Computed values

VRuP2 (Pmc21) | r2SCAN meta-GGA | max. atomic-sphere spin moment ms: 0.65 Bohr magnetons | total energy of the lowest non-AM ordering minus that of the lowest AM ordering: -9.2 meV per magnetic atom
La2FeIr3As4 (#115) | r2SCAN meta-GGA | max. atomic-sphere spin moment ms: 2.84 Bohr magnetons
CuCmOS (#129) | r2SCAN meta-GGA | max. atomic-sphere spin moment ms: 6.31 Bohr magnetons
FeGaAl (#47) | r2SCAN meta-GGA | max. atomic-sphere spin moment ms: 1.92 Bohr magnetons
Cs3Sc2NpS6 (C2/m) | r2SCAN+rVV10 | max. atomic-sphere spin moment ms: 3.58 Bohr magnetons
Ta6FeRu (I4/mmm) | r2SCAN meta-GGA | max. atomic-sphere spin moment ms: 1.91 Bohr magnetons
RaPaO3 (#62) | r2SCAN meta-GGA | max. atomic-sphere spin moment ms: 0.77 Bohr magnetons | splitting between spin-up and spin-down bands averaged over the top 1 eV of filled states: 0.002 eV | mean spin-splitting energy over the first 1 eV of the unoccupied bands: 0.015 eV | total energy of the lowest non-AM ordering minus that of the lowest AM ordering: 0.7 meV per magnetic atom
HgRhF6 (R-3) | r2SCAN meta-GGA | max. atomic-sphere spin moment ms: 0.58 Bohr magnetons
MnAuBr6 (C2/m) | r2SCAN+U+rVV10 | max. atomic-sphere spin moment ms: 4.00 Bohr magnetons
Zr2Co3Ru (#194) | r2SCAN meta-GGA | max. atomic-sphere spin moment ms: 1.54 Bohr magnetons
PbCdMn2F8 (Cmmm) | r2SCAN+U | max. atomic-sphere spin moment ms: 4.24 Bohr magnetons
Ba2BiRuO6 (#225) | r2SCAN meta-GGA | max. atomic-sphere spin moment ms: 1.64 Bohr magnetons
NiAs2O6 (#162) | r2SCAN+U | max. atomic-sphere spin moment ms: 1.75 Bohr magnetons [experiment: ordered moment 2.11 μB (for Ni, neutron powder diffraction)]
Mn13Fe2 (P-1) | r2SCAN meta-GGA | max. atomic-sphere spin moment ms: 3.71 Bohr magnetons
LaCuO3 (Pm-3m) | r2SCAN meta-GGA | max. atomic-sphere spin moment ms: 0.67 Bohr magnetons
Ti2IrAu (P4/mmm) | r2SCAN meta-GGA | max. atomic-sphere spin moment ms: 0.54 Bohr magnetons